Calculated properties

At the r2SCAN level, CaCdW2O8 in I-4 shows a ΔEf of -2.46 eV/atom.
According to HSE06, BaSrZrWO4N2 in Cc has a calculated minimum direct band gap of 3.37 eV and a calculated E_gap with SO coupling of 2.03 eV.
At the r2SCAN level, HfTi2N3 in Cmmm shows a density of 8.48 g/cm³, an energy relative to the most stable decomposition products of 35 meV per atom, a cohesive energy of 6.92 eV/atom and a N(EF) of 0.38 per eV per atom.
According to r2SCAN, CaOs2Ge2 in I4/mmm has a magnetic moment of 0.00 μB/atom.
According to r2SCAN, chalcopyrite BeSiAs2 in I-42d has a calculated minimum direct band gap of 1.34 eV.
According to r2SCAN, a (110)-oriented MnCoPdSn surface in F-43m (slab: large) has a r²SCAN ΔE_ads(O) of 0.02 eV.
At the r²SCAN+rVV10 level, Ag2MoO4 in Pnma shows an average volume per atom of 14.6 A^3/atom. When Ag2MoO4 (Fd-3m) is measured, the volume is 14.45 Å³/atom (298 K, diffraction).
According to r²SCAN+rVV10, CdBi2 in Pnnm has an average volume per atom of 30.5 A^3/atom.
At the HSE06 level, BaHgSe2 in Cmc21 shows a calculated minimum direct band gap of 2.70 eV and a calculated E_gap with SO coupling of 2.59 eV. Experimentally, BaHgSe2 (Pmc21) has a band gap of 1.56 eV (optical diffuse reflectance spectroscopy).
At the r²SCAN+rVV10 level, Ba5As3 in P63/mcm shows a density of 5.13 g/cm³, an energy relative to the most stable decomposition products of -9 meV per atom and a cohesive energy of 3.83 eV/atom.
At the r2SCAN level, Ti5Fe4Tl2 in Cmmm (remark: the magnetic order is undecided) shows a magnetic moment of 0.11 μB/atom.
According to r2SCAN, lacunar spinel GaV4S8 in F-43m has an average volume per atom of 17.6 A^3/atom. When it is measured, the volume is 17.34 Å³/atom (diffraction).
According to r2SCAN, a (20-21)-oriented α-YAl3 surface has a work function Φ of 4.04 eV.
At the r2SCAN level, V15IrB16 in Pmm2 shows a bulk modulus B of 291 GPa.
According to r2SCAN, a (001)-oriented BaRh2P4 surface in Fddd has a work function Φ of 2.72 eV.
At the HSE06 level, Pr7AuV4O16(AsO4)4 in I-42m (remark: 4f levels left out) shows a calculated band gap of 2.86 eV.
At the G0W0 from r²SCAN level, ZnGe2I6 in P-3m1 (start: r²SCAN) shows a minimum over k of Ec(k) − Ev(k) in r2SCAN-based G0W0 of 3.24 eV and a ΔEg (direct minus fundamental, G0W0 from r²SCAN) of 0.58 eV.
At the r2SCAN level, ZrRe2 in R-3m shows a density of 14.77 g/cm³, an energy relative to the most stable decomposition products of 14 meV per atom, a cohesive energy of 7.32 eV/atom and a N(EF) of 0.93 per eV per atom.
At the r2SCAN level, ZrRuIr2 in P4/mmm shows an average volume per atom of 15.4 A^3/atom.
According to r2SCAN, Sc4Mg3Si2 in P2/m has a modulus of rigidity of 37 GPa and a modulus of elasticity in tension of 93 GPa.
According to r2SCAN, Mn2C in Pnnm has a largest site-resolved magnetic moment of 2.55 μB, a magnetisation μ0M of 1.95 T, an absolute DOS spin polarization at EF of 13 % and a FM stabilisation energy against the most favourable competing order of 75 meV per magnetic atom.
According to PBEsol, Ag2WO4 in Fd-3m has a density of 7.73 g/cm³ and an energy relative to the most stable decomposition products of 87 meV per atom. Measurements on Ag2WO4 (high-temperature, Pnn2) find a density of 7.88 g/cm³.
According to r2SCAN, SrCaPd in Pnma has a bulk modulus B of 34 GPa.
According to r2SCAN, CsNb12C6O6 in P-31m has an average volume per atom of 15.1 A^3/atom.